Calculated properties

With r2SCAN+rVV10, we obtain for B3 O5 Tl1 (P2$_{1}$2$_{1}$2$_{1}$) an atomic volume of 11.8 Å^3/atom. Measurements on it find a volume of 12.18 Å³/atom (diffraction). Calculations on Cr1 O5 Ti2 (Cmcm) with PBE yield an atomic volume of 11.6 Å^3/atom. Experiment gives Cr1 O5 Ti2 (C2/c) a volume of 10.37 Å³/atom (diffraction). With r2SCAN+U, we obtain for NbMoO4 (Cmmm) an atomic volume of 12.0 Å^3/atom. With r2SCAN, we obtain for NaMg2GaS4 (I-4) an atomic volume of 23.0 Å^3/atom. Calculations on YbPtGa2 (Cmcm) with PBE yield an atomic volume of 19.0 Å^3/atom. Calculations on I1 O2 Pa1 (C2/m) with r2SCAN+rVV10 yield an atomic volume of 22.0 Å^3/atom. Calculations on Cl6 Cs1 Lu1 Sr1 (P312) with PBE yield an atomic volume of 38.9 Å^3/atom. With r2SCAN+U, we obtain for C2 Co1 Na2 O6 (R$\bar{3}$) an atomic volume of 10.4 Å^3/atom. Calculations on F6 Hf1 Hg2 (C2/m) with HSE06 yield an atomic volume of 18.8 Å^3/atom. Calculations on ordered Cs$_{0.75}$Li$_{0.25}$Sn (Pmmn) with PBE yield an atomic volume of 45.8 Å^3/atom. Calculations on As2 Ca3 (P$\bar{3}$m1) with r2SCAN yield an atomic volume of 28.4 Å^3/atom. Calculations on Al3 As4 Na1 Zn1 (P$\bar{4}$3m) with r2SCAN yield an atomic volume of 22.1 Å^3/atom. With r2SCAN, we obtain for Li4TiO4 (Cmcm) an atomic volume of 9.9 Å^3/atom. Calculations on Al2 Mn3 Si4 (C2) with r2SCAN yield an atomic volume of 11.9 Å^3/atom. Calculations on Cd1 Na2 O2 (Pbcn) with r2SCAN yield an atomic volume of 14.6 Å^3/atom. Calculations on As1 Hg1 P1 (R3) with r2SCAN+rVV10 yield an atomic volume of 26.4 Å^3/atom. Calculations on F6 Mn1 Pb2 (C2/m) with r2SCAN yield an atomic volume of 14.9 Å^3/atom. With r2SCAN, we obtain for Cd7 Gd1 Pt2 (Pmmm) an atomic volume of 23.1 Å^3/atom. Calculations on Mg1 O3 V2 (P$\bar{3}$m1) with r2SCAN+rVV10 yield an atomic volume of 9.6 Å^3/atom. With r2SCAN, we obtain for S5 Si2 Zn1 (C222) an atomic volume of 21.1 Å^3/atom. With r2SCAN+rVV10, we obtain for Ag1 Te2 Y1 (P3m1) an atomic volume of 31.3 Å^3/atom. With r2SCAN, we obtain for ordered Na$_{0.5}$Li$_{0.5}$N (P6$_{3}$/mmc) an atomic volume of 11.1 Å^3/atom. With r2SCAN+rVV10, we obtain for As2 Ba3 O1 (P4mm) an atomic volume of 30.0 Å^3/atom. Calculations on Se1 Ti1 (P6$_{3}$/mmc) with PBEsol yield an atomic volume of 16.5 Å^3/atom. Experimentally, it has a volume of 17.06 Å³/atom (diffraction).